{"compound": "FeIr3", "space_group": "Pm-3m", "method": "PET-OMat-S (machine-learned potential)", "remark": "not the ground state", "polycrystalline longitudinal sound velocity [km s⁻¹]": 4.384, "S-wave velocity of the polycrystalline material [km s⁻¹]": 2.913, "elastic-constant Debye temperature T_D [K]": 394.3}
{"compound": "antiperovskite Sc3BPb", "method": "PET-OMat-S (machine-learned potential)", "polycrystalline longitudinal sound velocity [km s⁻¹]": 5.521, "S-wave velocity of the polycrystalline material [km s⁻¹]": 3.464, "elastic-constant Debye temperature T_D [K]": 414.6}
{"compound": "In4Al2P5As", "space_group": "Pmm2", "method": "PBEsol", "polycrystalline longitudinal sound velocity [km s⁻¹]": 5.241, "S-wave velocity of the polycrystalline material [km s⁻¹]": 2.857, "elastic-constant Debye temperature T_D [K]": 328.8}
{"compound": "LiCd3", "space_group": "Pm-3m", "method": "PET-OMat-S (machine-learned potential)", "polycrystalline longitudinal sound velocity [km s⁻¹]": 2.550, "S-wave velocity of the polycrystalline material [km s⁻¹]": 0.995, "elastic-constant Debye temperature T_D [K]": 122.1}
{"compound": "vanadium mononitride", "space_group": "Fm-3m", "system": "at 9 GPa", "method": "PET-OMAD-S (machine-learned potential)", "polycrystalline longitudinal sound velocity [km s⁻¹]": 9.207, "S-wave velocity of the polycrystalline material [km s⁻¹]": 4.907, "elastic-constant Debye temperature T_D [K]": 809.0, "lab value": "VN (NaCl type, Fm-3m) at ambient pressure: Debye temperature 527 K (298 K, diffraction, X-ray Debye-Waller factors)"}
{"compound": "titanium monophosphide", "space_group": "Fm-3m", "method": "PET-MAD-S 1.6 (machine-learned potential)", "polycrystalline longitudinal sound velocity [km s⁻¹]": 7.319, "S-wave velocity of the polycrystalline material [km s⁻¹]": 4.218, "elastic-constant Debye temperature T_D [K]": 558.8}
{"compound": "L12 trinickel silicide", "system": "on the lattice of Ni3Ge", "method": "PET-OMat-S (machine-learned potential)", "polycrystalline longitudinal sound velocity [km s⁻¹]": 6.083, "S-wave velocity of the polycrystalline material [km s⁻¹]": 3.426, "elastic-constant Debye temperature T_D [K]": 504.9}
{"compound": "In4GaP4As", "space_group": "Imm2", "method": "LDA", "polycrystalline longitudinal sound velocity [km s⁻¹]": 4.879, "S-wave velocity of the polycrystalline material [km s⁻¹]": 2.666, "elastic-constant Debye temperature T_D [K]": 305.5}
{"compound": "B2 TiCo", "space_group": "Pm-3m", "method": "MACE-MPA-0 (machine-learned potential)", "polycrystalline longitudinal sound velocity [km s⁻¹]": 5.713, "S-wave velocity of the polycrystalline material [km s⁻¹]": 2.495, "elastic-constant Debye temperature T_D [K]": 354.3, "lab value": "Debye temperature 400 K (from elastic constants, quoted from Siethoff)"}
{"compound": "TaNiAl2", "space_group": "I4/mmm", "method": "MACE-MPA-0 (machine-learned potential)", "remark": "doubtful: it relaxed to a cell whose proportions differ from the given one's by over 8%", "polycrystalline longitudinal sound velocity [km s⁻¹]": 4.588, "S-wave velocity of the polycrystalline material [km s⁻¹]": 1.602, "elastic-constant Debye temperature T_D [K]": 223.9}
{"compound": "B1 indium(III) nitride", "method": "PBEsol", "polycrystalline longitudinal sound velocity [km s⁻¹]": 6.123, "S-wave velocity of the polycrystalline material [km s⁻¹]": 3.510, "elastic-constant Debye temperature T_D [K]": 499.3, "lab value": "InN (P63mc): Debye temperature 660 K (calorimetric, fit over narrow temperature range, heat capacity Debye fit)"}
{"compound": "antiperovskite Sc3BIn", "method": "PET-OMat-S (machine-learned potential)", "polycrystalline longitudinal sound velocity [km s⁻¹]": 5.755, "S-wave velocity of the polycrystalline material [km s⁻¹]": 3.356, "elastic-constant Debye temperature T_D [K]": 404.0}
{"compound": "rock-salt tantalum monocarbide", "space_group": "Fm-3m", "method": "PET-MAD-S 1.6 (machine-learned potential)", "polycrystalline longitudinal sound velocity [km s⁻¹]": 5.544, "S-wave velocity of the polycrystalline material [km s⁻¹]": 3.124, "elastic-constant Debye temperature T_D [K]": 463.9, "lab value": "Debye temperature 590 K (rock salt, powder, calorimetric, specific heat)"}
{"compound": "HfPtSi", "space_group": "F-43m", "method": "PET-OMAD-S+D3(BJ) (machine-learned potential)", "polycrystalline longitudinal sound velocity [km s⁻¹]": 4.763, "S-wave velocity of the polycrystalline material [km s⁻¹]": 2.301, "elastic-constant Debye temperature T_D [K]": 294.3}
{"compound": "Cr6FeNi", "space_group": "Pm-3", "method": "SevenNet-l3i5 (machine-learned potential)", "polycrystalline longitudinal sound velocity [km s⁻¹]": 6.519, "S-wave velocity of the polycrystalline material [km s⁻¹]": 2.975, "elastic-constant Debye temperature T_D [K]": 442.4}
{"compound": "YOs4Sb12", "space_group": "Im-3", "method": "PET-OMAD-S (machine-learned potential)", "polycrystalline longitudinal sound velocity [km s⁻¹]": 4.035, "S-wave velocity of the polycrystalline material [km s⁻¹]": 2.146, "elastic-constant Debye temperature T_D [K]": 248.7}
{"compound": "CoMn", "space_group": "Pm-3m", "method": "MACE-MPA-0 (machine-learned potential)", "polycrystalline longitudinal sound velocity [km s⁻¹]": 6.342, "S-wave velocity of the polycrystalline material [km s⁻¹]": 3.640, "elastic-constant Debye temperature T_D [K]": 527.5}
{"compound": "L12 AlPt3", "method": "MACE-MPA-0 (machine-learned potential)", "polycrystalline longitudinal sound velocity [km s⁻¹]": 4.551, "S-wave velocity of the polycrystalline material [km s⁻¹]": 2.265, "elastic-constant Debye temperature T_D [K]": 306.2}
{"compound": "B2 nickel beryllide", "method": "PET-OMat-S (machine-learned potential)", "polycrystalline longitudinal sound velocity [km s⁻¹]": 6.872, "S-wave velocity of the polycrystalline material [km s⁻¹]": 3.696, "elastic-constant Debye temperature T_D [K]": 594.6}
{"compound": "In3P2Sb", "space_group": "P3m1", "method": "PBE+D3(BJ)", "remark": "doubtful: the k-mesh, or the interpolation on it, may be too coarse", "polycrystalline longitudinal sound velocity [km s⁻¹]": 3.985, "S-wave velocity of the polycrystalline material [km s⁻¹]": 1.970, "elastic-constant Debye temperature T_D [K]": 215.8}
{"compound": "LiHg", "space_group": "Pm-3m", "system": "on the lattice of LiMg", "method": "PET-MAD-S 1.6 (machine-learned potential)", "polycrystalline longitudinal sound velocity [km s⁻¹]": 1.752, "S-wave velocity of the polycrystalline material [km s⁻¹]": 0.818, "elastic-constant Debye temperature T_D [K]": 100.7}
{"compound": "half-Heusler TiCoSb", "space_group": "F-43m", "method": "SevenNet-0 (machine-learned potential)", "polycrystalline longitudinal sound velocity [km s⁻¹]": 4.606, "S-wave velocity of the polycrystalline material [km s⁻¹]": 2.123, "elastic-constant Debye temperature T_D [K]": 276.3, "lab value": "longitudinal speed of sound 5.691 km/s (half-Heusler, ceramic), transverse speed of sound 3.237 km/s, Debye temperature 416 K (polycrystal, from elastic constants, from speeds of sound)"}
{"compound": "antiperovskite Sc3AlC", "space_group": "Pm-3m", "method": "PET-OMat-S (machine-learned potential)", "polycrystalline longitudinal sound velocity [km s⁻¹]": 8.077, "S-wave velocity of the polycrystalline material [km s⁻¹]": 5.060, "elastic-constant Debye temperature T_D [K]": 628.8}
{"compound": "ZrCo2", "space_group": "Fd-3m", "method": "SevenNet-0 (machine-learned potential)", "polycrystalline longitudinal sound velocity [km s⁻¹]": 5.209, "S-wave velocity of the polycrystalline material [km s⁻¹]": 2.320, "elastic-constant Debye temperature T_D [K]": 324.5, "lab value": "Debye temperature 420 K (from elastic constants)"}
{"compound": "RbOs2S6", "space_group": "Fd-3m", "method": "MACE-MPA-0 (machine-learned potential)", "polycrystalline longitudinal sound velocity [km s⁻¹]": 4.308, "S-wave velocity of the polycrystalline material [km s⁻¹]": 2.210, "elastic-constant Debye temperature T_D [K]": 257.2}
{"compound": "delta-niobium mononitride", "system": "on the lattice of HfN", "method": "PET-MAD-S 1.6 (machine-learned potential)", "polycrystalline longitudinal sound velocity [km s⁻¹]": 5.800, "S-wave velocity of the polycrystalline material [km s⁻¹]": 2.720, "elastic-constant Debye temperature T_D [K]": 402.4, "lab value": "unstrained NbN (Fm-3m): Debye temperature 363 K (calorimetric, heat capacity); unstrained NbN (hexagonal epsilon-NbN, P63/mmc): longitudinal speed of sound 8.77 km/s (ceramic, 300 K, ultrasonic interferometry), transverse speed of sound 4.91 km/s (ceramic, 300 K, ultrasonic interferometry)"}
{"compound": "GaBi", "space_group": "F-43m", "system": "on the lattice of GaSb", "method": "PBE+D3", "polycrystalline longitudinal sound velocity [km s⁻¹]": 3.443, "S-wave velocity of the polycrystalline material [km s⁻¹]": 1.680, "elastic-constant Debye temperature T_D [K]": 181.6}
{"compound": "ordered Sn0.5Ge0.5", "space_group": "F-43m", "method": "PBEsol", "polycrystalline longitudinal sound velocity [km s⁻¹]": 4.103, "S-wave velocity of the polycrystalline material [km s⁻¹]": 2.355, "elastic-constant Debye temperature T_D [K]": 254.8}
{"compound": "elpasolite Rb2NaYF6", "method": "PET-MAD-S 1.6+D3(BJ) (machine-learned potential)", "polycrystalline longitudinal sound velocity [km s⁻¹]": 4.218, "S-wave velocity of the polycrystalline material [km s⁻¹]": 2.308, "elastic-constant Debye temperature T_D [K]": 298.3}
{"compound": "2H-elemental silver", "system": "started as hcp", "method": "SCC-DFTB (tight binding)", "polycrystalline longitudinal sound velocity [km s⁻¹]": 3.747, "S-wave velocity of the polycrystalline material [km s⁻¹]": 1.386, "elastic-constant Debye temperature T_D [K]": 174.7, "lab value": "Ag (Fm-3m): longitudinal speed of sound 3.71 km/s, transverse speed of sound 1.6 km/s (0.99 fine); Ag (fcc, Fm-3m): Debye temperature 225 K"}
{"compound": "CaPb3", "space_group": "Pm-3m", "system": "on the lattice of LaPb3", "method": "LDA", "polycrystalline longitudinal sound velocity [km s⁻¹]": 2.599, "S-wave velocity of the polycrystalline material [km s⁻¹]": 1.370, "elastic-constant Debye temperature T_D [K]": 150.0}
{"compound": "Na2NiF6", "space_group": "Fm-3m", "method": "CHGNet 0.3.0 (machine-learned potential)", "polycrystalline longitudinal sound velocity [km s⁻¹]": 4.085, "S-wave velocity of the polycrystalline material [km s⁻¹]": 1.993, "elastic-constant Debye temperature T_D [K]": 288.4}